Simulation summary

keatite (silica) [P4$_{3}$2$_{1}$2], uniaxial strain ε = +1.5% along [001]
functional: optB88-vdW
calculated band gap: 5.69 eV
expt.: unstrained SiO2 (phase not stated): band gap 9.0 eV (300 K)

LaNaSeSO$_{8}$ [P3m1], same cell size and shape as LaAgSeSO$_{8}$
functional: TPSSh
calculated band gap: 5.16 eV

Ba2BiTaO6 [Pmm2]
functional: WC
calculated band gap: 1.87 eV
expt.: Ba2BiTaO6 (R-3): band gap 3.2 eV (film, 40 nm, optical absorption)

Tl$_{2}$CuCl$_{2}$Br$_{2}$ [I4/mmm], (110) in-plane biaxial strain of +2%, no out-of-plane cell relaxation
functional: GGA-PBEsol
calculated band gap: 0.00 eV

Ga8Se5S3 [P3m1], at 2 GPa
functional: MS1
calculated band gap: 1.48 eV

Ag2AlO4 [I41/a]
functional: GGA-PBEsol
calculated band gap: 0.00 eV

C$_{14}$H$_{8}$S$_{2}$ [P2$_{1}$/c], pressure: 4 GPa
functional: DD-RSH-CAM
calculated band gap: 3.63 eV

FeCo$_{3}$Ni$_{3}$ [P6$_{3}$/m], (0001) biaxial strain, ε = -1.2%
functional: HSE
calculated band gap: 0.00 eV

C$_{4}$H$_{6}$Cl$_{10}$Si$_{4}$ [P$\bar{1}$], pressure: 4 GPa
functional: rVV10
calculated band gap: 4.81 eV

Ti$_{2}$BiSb$_{3}$ [Fmm2], (001) in-plane biaxial strain of +1%, no out-of-plane cell relaxation
functional: HSEsol
calculated band gap: 0.00 eV

CsCuC$_{2}$ [P4/mmm], same cell size and shape as RbCuC$_{2}$
functional: HSE
calculated band gap: 2.73 eV

CoCu$_{4}$In [F$\bar{4}$3m], (001) biaxial strain, ε = -0.8%
functional: GGA-PBEsol
calculated band gap: 0.00 eV

ZrHf$_{2}$SeS$_{5}$ [Cm]
functional: r²SCAN
calculated band gap: 1.18 eV

CoPdFe$_{6}$Pt$_{2}$Ni$_{6}$ [Cm]
functional: r²SCAN
calculated band gap: 0.00 eV

Sn$_{3}$Si$_{2}$GeN$_{8}$ [Cm], pressure: 10 GPa
functional: evGW0@PBEsol
calculated band gap: 2.41 eV

Cu2MnGeSe4 [Pmn21]
functional: r²SCAN
calculated band gap: 0.33 eV
expt.: band gap 1.48 eV